Calculated properties

## orthorhombic Ag3AsSe4 (space group Pmn21)
HSE06 hybrid DFT results
theoretical energy gap: 0.89 eV

## CdIn2S4 (space group Fd-3m)
r2SCAN+rVV10 results
theoretical energy gap: 1.81 eV
experiment: band gap 2.35 eV (single crystal, room-temperature optical absorption)

## monoclinic CuVO3 (space group C2/c)
r2SCAN+U results
theoretical energy gap: 0.76 eV

## tetragonal Mg4As2O (space group I4/mmm), start: r²SCAN
GW (G0W0 from r2SCAN) results
theoretical energy gap: 2.40 eV

## orthorhombic ReNi2 (space group Immm)
r2SCAN meta-GGA results
theoretical energy gap: 0.00 eV

## orthorhombic LaWB4 (space group Pbam)
HSE06 hybrid DFT results
theoretical energy gap: 0.42 eV

## tetragonal MnGeO4 (space group I41md)
HSE06 hybrid DFT results
theoretical energy gap: 2.49 eV

## Y3Ge4 (space group Cmcm)
r2SCAN meta-GGA results
theoretical energy gap: 0.00 eV